MACE-MPA-0 (machine-learned potential) gives orthorhombic YHfPt₆ [Amm2, No. 38] a mean atomic volume of 17.0 Å³ per atom.
PET-MAD-S 1.6 (machine-learned potential) gives monoclinic Ag₂CuIn₂ [C2/m, No. 12] (+3% equibiaxial strain in (010)) a mean atomic volume of 19.1 Å³ per atom.
r2SCAN meta-GGA gives monoclinic Y₅Ge₂O₁₂ [C2/m, No. 12] (uniaxial strain ε = -2.4% along [100]) a mean atomic volume of 12.6 Å³ per atom.
PET-MAD-S 1.6 (machine-learned potential) gives monoclinic HfMo₃N₄ [C2/m, No. 12] a mean atomic volume of 10.5 Å³ per atom.
DFT (PBEsol) gives orthorhombic Y₄PtAl₃ [Pmm2, No. 25] (-1.5% equibiaxial strain in (010)) a mean atomic volume of 22.9 Å³ per atom.
r2SCAN meta-GGA predicts that hexagonal diamond Si [P63/mmc] has a mean atomic volume of 20.1 Å³ per atom. Experimentally, Si (Fd-3m) has a volume of 20.02 Å³/atom (298 K, diffraction).
r2SCAN meta-GGA gives monoclinic Sr₂SnO₄ [P2₁/c, No. 14] (uniaxial strain ε = -0.8% along [010]) a mean atomic volume of 16.5 Å³ per atom.
DFT (PBEsol) predicts that TiAgZn6 [P4/mmm] has a mean atomic volume of 14.4 Å³ per atom.